First-principles data

Cd8S6TeSe [Pm] | MACE-MPA-0 (machine-learned potential) | average volume per atom 27.9 Å³ per atom
β-NOTa | PBEsol | average volume per atom 10.6 Å³ per atom [expt.: volume = 10.76 Å³/atom (diffraction)]
HfZrMoTe6 [P3m1] | rVV10 | average volume per atom 29.3 Å³ per atom
Ag2CuSbO4 [P1] | SevenNet-0 (machine-learned potential) | average volume per atom 15.4 Å³ per atom
Cu3AgCl4 [I-42m] | HISS | average volume per atom 21.7 Å³ per atom
Ge2In2Te7 [Fd-3m] | PET-MAD-S 1.6 (machine-learned potential) | average volume per atom 31.8 Å³ per atom
F6K2NaZn [I4/m] | PBEsol | average volume per atom 14.2 Å³ per atom
B2CoFe2 [P2/m] | HSE06 | average volume per atom 9.1 Å³ per atom
Ba2Sr2Cd4Si3Ge [I4mm] | r2SCAN+SOC | average volume per atom 27.3 Å³ per atom
MgRu2V [P4/mmm] | r2SCAN | average volume per atom 14.1 Å³ per atom
Fe3GeRh4 [P4/mmm], at 8 gigapascals | r2SCAN | average volume per atom 13.0 Å³ per atom
fluorite-type Al2Pt | OFR2 | average volume per atom 17.0 Å³ per atom [expt.: volume = 17.20 Å³/atom (diffraction)]
Rb2Sc2F4Br3Cl [I4mm], -1.5% biaxial strain in the (001) plane | MACE-MPA-0 (machine-learned potential) | average volume per atom 25.2 Å³ per atom
AgBa2Sb [R3m] | PBEsol | average volume per atom 41.8 Å³ per atom
Hf2N6Ti3Zr [C2/m], uniaxial strain ∥ [100]: +1.6% | r2SCAN | average volume per atom 10.8 Å³ per atom
AuAlS2 [Pccm] | vdW-DF3-opt1 | average volume per atom 21.7 Å³ per atom
WMoRhPt [Pmmm] | PBEsol | average volume per atom 14.6 Å³ per atom
SrRuIrSe6 [P312] | PET-OMat-S (machine-learned potential) | average volume per atom 23.9 Å³ per atom
BaSrMgB2S6 [Cm], +2% biaxial strain in the (100) plane | r2SCAN | average volume per atom 22.5 Å³ per atom
ordered Sn0.25Si0.25Ge0.5 [P3m1], uniaxial strain ∥ [1-100]: +4.5% | PET-OMat-S (machine-learned potential) | average volume per atom 26.5 Å³ per atom
Cd2Hg2SeTe3 [P3m1] | PBEsol | average volume per atom 32.9 Å³ per atom
B3PAsSb [P3m1], -1.5% biaxial strain in the (0001) plane | HSE06 | average volume per atom 13.9 Å³ per atom
Cs2NaGaF6 [Fm-3m] | PBEsol | average volume per atom 16.2 Å³ per atom
As2Ga4NSb [I-4] | LDA | average volume per atom 20.1 Å³ per atom
Ag4Au4SeS3 [Cm] | r2SCAN | average volume per atom 23.4 Å³ per atom
La4SeO3 [Pm-3m] | PBEsol | average volume per atom 19.8 Å³ per atom
F2OTh [Pmmn] | HSE06 | average volume per atom 12.6 Å³ per atom
ordered Mg0.5Zn0.5O [P-3m1] | r2SCAN | average volume per atom 9.5 Å³ per atom
ordered Mg0.5Cd0.5O [R3m], (0001) biaxial strain, ε = +1.2% | PET-OMat-S (machine-learned potential) | average volume per atom 14.8 Å³ per atom
Al2GaGeLa2 [Amm2] | LDA | average volume per atom 22.7 Å³ per atom
ordered Ta0.25Nb0.75Mo [Pmmm], uniaxial strain ∥ [010]: -0.8% | r2SCAN | average volume per atom 16.6 Å³ per atom
Cu2GaInTe4 [I-42m], (001) biaxial strain, ε = +1.5% | WC | average volume per atom 28.7 Å³ per atom